formula & symmetry & theory & remark & result & measured \\
\hline
Mg2GeSe4 & Pnma & OFR2 & - & cell length a 13.368 Å; lattice parameter b 7.774 Å; unit-cell edge length c 6.289 Å & - \\
weissbergite (thallium antimony sulfide) & - & PBE+D3 & - & cell length a 6.097 Å; lattice parameter b 6.321 Å; unit-cell edge length c 11.758 Å; interaxial angle alpha 102.30 °; lattice angle β 97.33 °; γ 104.65 ° & a = 6.123, b = 6.293, c = 11.838 Å (on the paper's own axes) \\
chalcostibite copper antimony disulfide & - & r2SCANh & without LO-TO splitting & ω$_{max}$(Γ) 350 1/cm & CuSbS2 (orthorhombic chalcostibite, Pnma): highest zone-centre phonon = 332 cm⁻¹ (film, Raman spectroscopy) \\
TiNiSb & No. 216 & DFT-LDA & - & average volume per atom 16.4 Å³ per atom & volume = 16.87 Å³/atom (diffraction) \\